First-principles data

Calculations on cubic MgZrPdGa in F-43m with DFT-PBEsol yield a Debye characteristic temperature from elastic data of 297.0 K. Calculations on GeSi2 in I-4m2 with DFT (LDA) yield a calculated minimum direct energy gap of 0.483 eV. Calculations on tetragonal thallium indium telluride in I4/mcm (1.5 GPa) with DFT-r2SCAN yield a relative volume variation of -5.511 %. Calculations on trigonal WZr3Se4Te4 in P3m1 with DFT-HSE06 yield a N(E) within ~0.4 eV of EF of 0.251 states/eV per atom. Calculations on triclinic RbLi2BiBr3Cl3 in P1 ((100)-plane biaxial strain: -1%) with DFT (LDA) yield a volume per atom of 29.1 Å³ per atom. Calculations on tetragonal LaNi2P2 in I4/mmm with PET-MAD-S 1.6 (machine-learned potential) (remark: doubtful: it relaxed to a cell whose proportions differ from the given one's by over 8%) yield a volume per atom of 15.8 Å³ per atom. In experiments on it, the volume is 15.47 Å³/atom (diffraction). With MS0, we obtain for rhombohedral CsRb2Au3Sb2 in R-3m a calculated band gap Eg of 1.31 eV. With PBEsol+D3(BJ), we obtain for LiICl2 in P63/mmc a frequency of the lowest Γ-point optical mode (negative values denote imaginary frequencies) of -37.63 cm⁻¹. With DFT-HSE06, we obtain for Pt2P3N in P21 (-3% uniaxial strain along [010]) a calculated band gap Eg of 0.72 eV. Calculations on trigonal CaLa2Te3 in P-3m1 with AM05 (remark: without LO-TO splitting) yield a highest-frequency Γ mode without LO–TO splitting of 171 cm⁻¹. With DFT-HSE06, we obtain for orthorhombic Tl2SBr3Cl3 in Fmm2 a maximum zone-centre phonon frequency ω_max of the modelled cell of 328.1 cm⁻¹. Calculations on tetragonal Ta5W in P4/mmm with DFT (LDA) yield a calculated band gap Eg of 0.00 eV. Calculations on rhombohedral Sr2AgCu in R3m with MACE-MPA-0 (machine-learned potential) (remark: without LO-TO splitting) yield a highest-frequency Γ mode without LO–TO splitting of 151 cm⁻¹. With DFT-r2SCAN, we obtain for tetragonal AgCuCdSnTe4 in I-4 (same cell size and shape as AgCuZnSnTe4) a nearest-neighbor distance averaged over all atoms of 2.617 angstrom and a ⟨dNN⟩ (Cd site, 4-fold coordination) of 2.801 angstrom. With DFT-r2SCAN, we obtain for monoclinic CoNiCu8 in P2/m a density of 9.204 g/cm3, a nearest-neighbor distance averaged over all atoms of 2.505 angstrom, a lattice constant a of 4.343 angstrom, a b of 2.507 angstrom, a length of lattice vector c of 10.47 angstrom and a conventional unit-cell parameter β of 97.88 degrees. Calculations on hexagonal Cu3Al in P63/mmc with LAK yield a N(E) within ~0.2 eV of EF of 0.288 states/eV per atom. Calculations on orthorhombic ReNi2 in Cmcm with DFT (LDA) yield a N(E) within ~0.2 eV of EF of 0.733 states/eV per atom. With HSEsol, we obtain for Hg2Zn2Se3Te in Cm (on the lattice of Cd2Zn2Se3Te) a calculated minimum direct energy gap of 0.699 eV. With DFT-PBEsol, we obtain for HfTiGe2 in R-3m (remark: without LO-TO splitting) a highest-frequency Γ mode without LO–TO splitting of 287 cm⁻¹. With DFT-r2SCAN, we obtain for BiSbGeO5 in Cm a frequency of the lowest Γ-point optical mode (negative values denote imaginary frequencies) of 21.24 cm⁻¹, a relative permittivity εr (electronic contribution, averaged over directions) of 4.707 and a mean long-wavelength refractive index of 2.170. Calculations on SrSiAs2 in I-42d with DFT-PBEsol yield a frequency of the lowest Γ-point optical mode (negative values denote imaginary frequencies) of 68.70 cm⁻¹. With GW (G₀W₀@HSE06), we obtain for tetragonal AuAlSe2 in I-42d a calculated band gap Eg of 1.39 eV. Calculations on tetragonal Ta2W2Ag in I4/mmm (same cell size and shape as Ta2W2Ru) with optB86b-vdW yield a calculated band gap Eg of 0.00 eV. With DFT (LDA), we obtain for cubic MgTiIrAl in F-43m a ΔHf of -0.67 eV atom⁻¹.